MgBe2P2 (P-3m1, No. 164) by HSE → volume per atom 14.2 Å³ per atom
Pb15Zr16VO48 (P1, No. 1) by r²SCAN → volume per atom 14.6 Å³ per atom
Sr3InO (Pm-3m, No. 221) by r²SCAN → volume per atom 28.2 Å³ per atom
ErBi17Sc6O36 (P1), no spin by r2SCANh → volume per atom 15.9 Å³ per atom
Hg2GeTe4 (I-4) by r²SCAN → volume per atom 33.6 Å³ per atom
SiTeS (P2_1/c, No. 14) by r2SCAN+rVV10 → volume per atom 29.1 Å³ per atom
Zr6FeAl2 (P-62m, No. 189) by r²SCAN → volume per atom 20.3 Å³ per atom [observed: volume 20.29 Å³/atom (diffraction)]
NaCl-type ThGe by r2SCAN+rVV10 → volume per atom 28.0 Å³ per atom [observed: volume 27.63 Å³/atom (diffraction)]
Zr26TiO54 (Fm-3m, No. 225) by r²SCAN → volume per atom 10.9 Å³ per atom
In2BiSe (I4_1/amd, No. 141) by r2SCAN+rVV10 → volume per atom 27.4 Å³ per atom
CaPdSn2 (Cmcm, No. 63) by r²SCAN → volume per atom 23.2 Å³ per atom
MgH2 (Pbca, No. 61) by r2SCAN+rVV10 → volume per atom 8.9 Å³ per atom [observed: MgH2 (P42/mnm): volume 10.27 Å³/atom (diffraction)]